GGA-PBEsol gives tetragonal Sr₄SnP in P4/mmm a c33 of 69.72 GPa, a c44 of 11.66 GPa, a Drude plasma energy ħω_p averaged over directions of 2.201 eV, an in-plane Drude plasma frequency of 2.076 eV, an ωp ∥ c of 2.433 eV and an orientationally averaged ρλ figure of merit of 38.16 10⁻¹⁶ Ω m².
HSE gives NbCo2B2 in Fmmm an average volume per atom of 9.4 Å³ per atom.
GGA-PBEsol gives rhombohedral ZrPdSi₂ in R3̄m an electron-phonon resistivity at 300 K of 23.7 uOhm cm.
r2SCAN+D3(BJ) gives Sn3S2Se4 in P3m1 (+0.5% uniaxial strain along [0001]) a ΔE vs. the undeformed cell of 0.049 meV per atom and an applied uniaxial stress (σ > 0 for tension) of 0.131 GPa.
HSE predicts that RaS2 in C2/c (+1.6% biaxial strain in the (001) plane) has an average volume per atom of 32.5 Å³ per atom.
LDA predicts that cubic LiLuPdSn in F4̄3m (on the lattice of LiLuNiSn) has a minimum optical phonon frequency ω_min at the Γ point (imaginary modes negative) of 166.9 cm^-1.
PET-OMAD-S (machine-learned potential) predicts that monoclinic Cu₂AlGaSe₂Te₂ in C2 has an average volume per atom of 24.1 Å³ per atom.
HSE predicts that monoclinic gallium oxide has an average volume per atom of 10.5 Å³ per atom. In the lab, it shows a volume of 10.44 Å³/atom (273 K, diffraction).
GGA-PBEsol predicts that orthorhombic La₂Ni₂AsSb in Amm2 has a D(E) averaged from about 0.4 eV below to about 0.4 eV above EF of 0.582 states/eV per atom and a maximum zone-centre vibrational frequency of the computational cell of 261.5 cm^-1.
GGA-PBEsol gives hexagonal RbBeSb in P6̄m2 a minimum optical phonon frequency ω_min at the Γ point (imaginary modes negative) of 70.37 cm^-1.
PET-OMAD-S+D3(BJ) (machine-learned potential) predicts that tetragonal Cs₄NaLi₃Se₄ in I4̄2m has a transverse sound velocity vt of the polycrystalline aggregate of 1.758 km s⁻¹ and a Debye characteristic temperature from elastic data of 193.8 K.
GGA-PBEsol predicts that hexagonal CaCuB in P6̄m2 has an enthalpy of formation of 0.15 eV per atom.
AM05 predicts that BaNbAuAs2 in I-4m2 has a D(E) averaged from about 0.2 eV below to about 0.2 eV above EF of 0.875 states/eV per atom.
SCAN+rVV10 predicts that tetragonal ScSb₂O₄Cl in P4/mmm has an electron band mass of 0.27 m₀.
GGA-PBEsol predicts that rhombohedral Ca₂InIO₆ in R3 has an incompressibility of 77 GPa.
Tersoff (force field) predicts that zincblende gallium nitride (+4.5% shear strain between [110] and [001]) has a ΔE vs. the undeformed cell of 9.222 meV per atom and a shear stress of 5.773 GPa.